Computed values

Q: What does SCAN+rVV10 give for ordered Sn0.1Ge0.1Si0.8 (Imm2) (uniaxially strained by +1% along [001])?
A: The energy relative to the unstrained cell is 0.820 meV/atom and the uniaxial stress, positive in tension is 1.229 GPa.

Task: estimate the mBEEF result for La2Co4GeSb3 (P-4m2).
Answer: magnetic moment 0.2 μB/atom

Q: What does r²SCAN+D3(BJ) give for Hf2TaSe4Te2 (C2/m) (under +2.25% shear between [010] and [001])?
A: The calculated band gap is 0.0 eV.

Task: estimate the PBEsol+SOC result for Ba2Fe2OSe2Br2 (I4/mmm).
Answer: magnetic moment 0.9 μB/atom

Task: estimate the HISS result for D022 NbAl3 (I4/mmm) (under +2.25% shear between [100] and [001]).
Answer: calculated band gap 0.0 eV
As measured, unstrained NbAl3 (tI8 (Al3Ti type), I4/mmm) has a band gap of 0 eV (a metal, no gap).

Task: estimate the HSE result for Nb5WC3N3 (P3m1).
Answer: density of states within about 0.4 eV of the Fermi level 0.284 states/eV per atom

Task: estimate the mTASK result for ordered MgS0.25Se0.75 (Amm2) (remark: doubtful).
Answer: electron effective mass 0.41 m_e

Q: What does rigid-ion Morse (force field) give for ZnAl2O4 spinel (under biaxial strain of +2.4% in the (111) plane)?
A: The volume is 10 Å³/atom.
In the lab, unstrained ZnAl2O4 (Fd-3m) shows a volume of 9.44 Å³/atom (diffraction).

Q: What does GW (G0W0@HSE06) give for In6WO12 (R-3)?
A: The calculated smallest direct gap is 3.894 eV.

Task: estimate the rev-vdW-DF2 result for HfTaSe4 (P-3m1) (+1.5% (0001) biaxial strain, out-of-plane dimension fixed).
Answer: calculated band gap 0.0 eV

Task: estimate the r²SCAN result for Ni2Ru (P2/m).
Answer: magnetic moment 0.4 μB/atom

Task: estimate the PET-OMat-S (machine-learned potential) result for Hf2NbGa (Cmcm).
Answer: shear modulus (Hill average) 44.23 GPa, Young's modulus (Hill average) 118.3 GPa, Poisson's ratio (Hill average) 0.337, longitudinal speed of sound in a polycrystal 4.007 km/s, transverse speed of sound in a polycrystal 1.986 km/s and elastic Debye temperature 247.7 K

Task: estimate the HSE06+D3(BJ) result for alpha-KrF2 (I4/mmm).
Answer: calculated band gap 5.0 eV

Q: What does GGA-PBEsol give for CuAg3Cd2Ge2S4Se4 (C2)?
A: The volume is 23 Å³/atom.

Task: estimate the PBEsol+DMFT result for Ag4Co (Ibam) (uniaxially strained by +1.5% along [100]).
Answer: largest lasting moment of a d shell in the paramagnet 1.407 μB, largest instantaneous moment of a d shell 1.742 μB and mass enhancement of the quasiparticles 5.041

Q: What does HSE give for MnFe2Co4Pt2 (P3m1) (under biaxial strain of -2% in the (0001) plane) (remark: doubtful: the cells may be in different spin or electronic states, so their differences needn't come from the stated change)?
A: The magnetic moment is 2.0 μB/atom.

Q: What does HISS give for HfPd2Se6 (C2/m) (+2% biaxial strain in the (010) plane, other dimensions held)?
A: The calculated band gap is 0.7 eV.

Task: estimate the GGA-PBEsol result for TaNbCo4Mo2 (P-4m2).
Answer: calculated band gap 0.0 eV

Task: estimate the GGA-PBEsol result for LiAl2IO6 (R3).
Answer: volume 10 Å³/atom

Q: What does DFT-LDA give for Al7Sb5As2 (R3m) (at 1.5 GPa)?
A: The calculated smallest direct gap is 0.588 eV.

Q: What does PET-OMat-S (machine-learned potential) give for ScMo2AlIn3 (Cmmm) (Cmmm atomic arrangement with 50% mixed pairs)?
A: The formation energy is 0.0 eV/atom.

Task: estimate the HSE result for BaCu2TiS4 (I222) (at 3 GPa).
Answer: electron effective mass 0.85 m_e

Q: What does r²SCAN give for Pu3Sn (P4mm)?
A: The magnetic moment is 0.0 μB/atom.

Q: What does optB88-vdW give for Ta2VRu3 (P63/mmc)?
A: The calculated band gap is 0.0 eV.

Q: What does r²SCAN give for CsRbNaAs (P63mc) (under 1 GPa) (remark: doubtful: two programs disagree under PBEsol)?
A: The hole mass (harmonic mean over directions) is 1.176 m_e.

Q: What does GGA-PBEsol give for LiAlO2 (P63/mmc) (under 8 GPa)?
A: The volume is 9 Å³/atom.
In the lab, LiAlO2 (P41212) at ambient pressure shows a volume of 10.52 Å³/atom (diffraction).

Q: What does PET-OMat-S (machine-learned potential) give for ordered Sr0.8Ba0.2S (I4/mmm)?
A: The lowest optical phonon at the zone centre (negative if imaginary) is 46.82 cm⁻¹.

Task: estimate the GGA-PBEsol result for HgSnS (P21/m).
Answer: lattice constant a 6.249 Å, lattice constant b 3.974 Å, lattice constant c 6.907 Å, density 7.439 g/cm³, mean distance to the nearest neighbour 2.748 Å and β of the conventional cell 113.9 °

Task: estimate the HISS result for InPd4BiSb2 (Cm) (Imm2 order).
Answer: calculated band gap 0.0 eV

Q: What does SCAN give for PdSiSe (Pca21) (remark: doubtful: it includes the strain energy of another functional's geometry)?
A: The formation energy is -0.5 eV/atom.

Q: What does r²SCAN give for PbCdSn2Se4 (Imma)?
A: The formation energy is -0.5 eV/atom.

Q: What does optB88-vdW give for Cd3S2Te (Cm) (chemically ordered, P1) (remark: doubtful: it includes the strain energy of another functional's geometry)?
A: The energy relative to the Imm2 order is 11.31 meV/atom.